First-principles data

[r2SCAN+U] Ba3Co2RuO9 (Cm): splitting between the top valence band and the next same-spin band = 0.03 eV
[r²SCAN] GdRhIn (P-62m): volume scaling exponent of the magnetic moment = 0.04, bulk modulus of elasticity = 103 GPa
[r2SCAN+rVV10] ZrS2 (P63mc): bulk elastic modulus = 37 GPa [lab value: ZrS2 (P-3m1): bulk modulus 32.7 GPa (powder, synchrotron XRD without pressure medium)]
[r²SCAN] Ti2WP2 (P4/mbm): hyperbolic spectral bandwidth Δ(ħω) = 0.00 eV, mean interband ε″ (800–2500 nm) = 48
[r2SCAN+rVV10] ZrTi4Te8 (R-3m): N(EF) including spin-orbit coupling = 0.44 per eV per atom
[HSE06] MgNiAu2 (P4/mmm): calculated Eg = 0.00 eV
[HSE06] Na2MgUSe4 (P2/m): calculated Eg = 2.26 eV
[r2SCAN+rVV10] MgGaAlTe2Se2 (C2): energy above the ground-state hull = 45 meV atom⁻¹, E_coh per atom = 3.53 eV per atom, mass per unit volume = 4.44 g cm⁻³, formation energy E_f calculated with spin–orbit coupling (SOC) = -0.814 eV per atom
[r²SCAN] Ti6CrIr5 (Cmmm): nearest-neighbour Ti–Cr distance = 2.63 Å, nearest-neighbour Ti–Ir distance = 2.64 Å
[r²SCAN] TbNi2Si2 (I4/mmm) (remark: 4f levels left out): calculated Eg = 0.00 eV
[r2SCAN+rVV10] KAlPo2 (I4/mcm): nearest-neighbour Al–Po distance = 2.75 Å, distance between nearest potassium atoms = 3.56 Å
[r²SCAN] YGa2Bi (P4/mmm): ρλ along the worst axis = 16.1 ×10⁻¹⁶ Ω m²
[r²SCAN] YMgZn4 (F-43m): reflectivity at 450 nm = 77 %, reflectivity at 550 nm = 72 %, reflectivity at 633 nm = 75 %, reflectivity at 650 nm = 74 %
[r²SCAN] CaNi2Pt (R-3m): magnetic moment per atom = 0.25 Bohr magnetons per atom
[r²SCAN] Zr2PdAl6 (P-3m1): bulk elastic modulus = 118 GPa
[r²SCAN] VNi12Si3 (P4/mmm): density of states at the Fermi level = 0.30 per eV per atom
[r2SCAN+rVV10] Rb2BaCdP2 (Pmc2_1): me* along a = 0.14 m₀, effective electron mass in the c direction = 0.24 m₀, effective electron mass in the b direction = 0.26 m₀
[r2SCAN+rVV10] K3Sr2USe6 (C2/m): largest on-site spin moment (sphere-integrated) = 1.35 Bohr magnetons
[r²SCAN] LaAgNb2O7 (I-4m2): volume per atom = 14.7 Å3/atom [lab value: LaAgNb2O7 (I41/acd): volume 14.63 Å³/atom (diffraction)]
[r2SCAN+U] RbTl2NpBr6 (P2_1/c): magnetization = 0.12 T
[r2SCAN+rVV10] Yb2ZnSe4 (Fd-3m): average Yb Bader charge = 1.75 e, average Zn Bader charge = 0.90 e, average Se Bader charge = -1.10 e
[r²SCAN] MgZrAu2Ga2 (P-6m2): Drude plasma frequency = 4.45 eV, root mean square (RMS) electron velocity on the Fermi surface = 7.24 ×10⁵ m/s, bulk resistivity × electron mean free path = 19.3 ×10⁻¹⁶ Ω m², min. plasma freq. = 4.37 eV, Drude plasma energy (maximum over directions) = 4.48 eV, resistivity–mean free path product along the best axis = 16.9 ×10⁻¹⁶ Ω m²
[r2SCAN+U] Ba2CuUO6 (I4/m): magnitude of CQ(Cu) = 87.7 MHz, position of the highest-frequency peak in the copper NQR spectrum = 43.8 MHz
[r²SCAN] Y2Cu3InGa4 (P-4m2): nearest-neighbour Cu–Ga distance = 2.32 Å, nearest-neighbour In–Ga distance = 2.63 Å, nearest-neighbour Y–Ga distance = 3.13 Å